First-principles data

Crystal	Space group	System	experiment	Theory	Remark	Result
tantalum	Im-3m, No. 229	-	density = 16.6 g/cm³ (bulk), a = 3.296 Å (single crystal, native mineral grains, possibly impure)	DFT-r2SCAN	-	ρ 16.56 g/cm^3; average nearest-neighbor distance ⟨dNN⟩ 2.867 Å; lattice parameter a 3.311 Å; avg. NN distance at the Ta site (8 neighbors) 2.867 Å
wurtzite CuCl	P63mc	-	CuCl (F-43m): band gap = 3.39 eV (2 K)	DFT-HSE06	-	calculated minimum direct energy gap 1.645 eV
Ge7C	P3m1	-	-	revTPSS	doubtful	DOS within ~0.2 eV of EF 0.082 states/eV per atom
iron digermanide	Fmmm, No. 69	-	-	PET-OMat-S (machine-learned potential)	-	ΔEf -0.06 eV atom⁻¹
NaCl-type thallium iodide	-	-	TlI (Cmcm): band gap = 2.79 eV	rev-vdW-DF2	-	calculated E_gap 1.96 eV
VNb2N3	C2/m, No. 12	-	-	SevenNet-l3i5 (machine-learned potential)	-	cell volume per atom 10.3 Å³ per atom
Mg2SnSiN4	I-4, No. 82	-	-	PBE0	-	calculated minimum direct energy gap 4.415 eV
ZrTiCl8	P2, No. 3	(001) in-plane biaxial strain of +1%	-	r2SCAN+D3(BJ)	-	cell volume per atom 26.3 Å³ per atom
KLaTi2O6	Amm2, No. 38	+2% uniaxial strain parallel to [001]	-	DFT-PBE	without LO-TO splitting	highest Γ-point phonon frequency 715 cm^-1
Au2GeS3	Cc	-	-	DFT-HSE06	-	calculated minimum direct energy gap 0.848 eV
orthorhombic sodium tetrafluoroborate	-	[010]–[001] shear strain: +3.6%	-	DFT-PBEsol	without LO-TO splitting	highest Γ-point phonon frequency 1087 cm^-1
AgCuAl2S4	I-4, No. 82	in the AgCuGa2S4 lattice	-	PBE+D3	-	calculated E_gap 1.54 eV
wurtzite gallium arsenide	P6_3mc, No. 186	(0001) in-plane biaxial strain of -2.4%	-	Tersoff (force field)	-	lowest optical phonon frequency at Γ (imaginary shown as negative) 87.94 cm^-1
PdNi3	Cmmm, No. 65	(100) in-plane biaxial strain of -2.4%	-	DFT-PBE	-	DOS within ~0.2 eV of EF 1.547 states/eV per atom; spin polarization P close to the Fermi level -77.33 %; highest spin moment of any atom 0.750 Bohr magnetons
YAu2	I4/mmm, No. 139	-	a = 3.691, c = 8.959 Å (MoSi2 type)	DFT-PBE	-	ρ 12.59 g/cm^3; average nearest-neighbor distance ⟨dNN⟩ 3.005 Å; lattice parameter a 3.749 Å; c lattice constant 9.062 Å; avg. NN distance at the Au site (10 neighbors) 3.047 Å
antifluorite potassium telluride	-	-	volume = 46.50 Å³/atom (diffraction)	DFT (LDA)	-	cell volume per atom 41.3 Å³ per atom
NaCaBr3	Pm-3m, No. 221	-	-	DFT-PBEsol	-	effective mass of electrons 0.41 m0
WMoSSe3	P3m1, No. 156	+1% uniaxial strain parallel to [11-20]	-	GFN1-xTB (tight binding)	-	calculated E_gap 0.78 eV
Li2MnV3O8	R-3m, No. 166	at 2 GPa	-	MACE-MPA-0 (machine-learned potential)	-	relative enthalpy ΔH vs. the R3m polymorph 19.44 meV/atom
LiAuS2	Pnnm, No. 58	-	-	DFT (LDA)	-	directionally averaged hole effective mass (harmonic mean) 1.134 m0; G_Hill 14.57 GPa; Hill-averaged Young's modulus 40.02 GPa; Poisson's ratio from the Hill-averaged bulk and shear moduli 0.374; aggregate compressional wave velocity VP 3.417 km s⁻¹
Li6BiSbO8	P2, No. 3	-	-	MACE-MPA-0 (machine-learned potential)	-	G_Hill 48.43 GPa; Hill-averaged Young's modulus 121.8 GPa; Poisson's ratio from the Hill-averaged bulk and shear moduli 0.258; aggregate compressional wave velocity VP 5.426 km s⁻¹; vt (polycrystal) 3.099 km s⁻¹; Debye temperature (elastic) 471.3 K
MgLaLuO4	I4mm	-	-	r2SCAN+rVV10	-	calculated minimum direct energy gap 3.458 eV
Ge5Si9	R3m	-	-	DFT (LDA)	-	ΔEf 0.01 eV atom⁻¹
stishovite (SiO2)	P42/mnm	+2.4% shear strain between [001] and [100]	unstrained SiO2 (P42/mnm): optical gap = 8.75 eV (single crystal, 290 K, optical absorption threshold)	HSE06@PBE	-	calculated E_gap 7.14 eV
Ta5NbC2N4	Cm, No. 8	+3% strain along the [001] axis, no transverse cell relaxation	-	DFT-PBE	-	DOS within ~0.4 eV of EF 0.241 states/eV per atom; strain energy Es 15.32 meV/atom; tension-positive uniaxial stress 13.81 GPa
magnesium germanium nitride	P3m1, No. 156	at 8 GPa	MgGeN2 (Pna21): band gap = 4.28 eV (film, optical transmittance)	GW (G0W0 from PBE)	-	calculated minimum direct energy gap 1.717 eV
Co3Fe5	Cmm2, No. 35	at 12 GPa	-	MEAM (force field)	-	cell volume per atom 10.9 Å³ per atom
MgZnW2O8	P2, No. 3	-1.2% uniaxial strain parallel to [001]	-	HSE06@PBE	-	calculated minimum direct energy gap 5.017 eV
calcite-type gallium borate	-	-1.5% uniaxial strain parallel to [1-100]	-	DFT-PBEsol	-	effective mass of electrons 0.59 m0
zinc sulfide	P3m1, No. 156	(0001) in-plane biaxial strain of -3%	-	DFT-PBEsol	-	strain along the (0001) plane normal 2.019 %
TiVSn2S8	C2/m	-	-	DFT-HSE06	-	magnetic moment 0.08 μB/atom
CrB-type yttrium monosilicide	Cmcm, No. 63	-	-	PET-OMat-S (machine-learned potential)	without LO-TO splitting	highest Γ-point phonon frequency 334 cm^-1